How well do first-principles methods describe C6H12Cl2GeSe2 (Cmc21)?

Volume
- calculated, r2SCAN+rVV10: 11.83 Å³/atom
- lab: 12.11 Å³/atom (120 K, diffraction)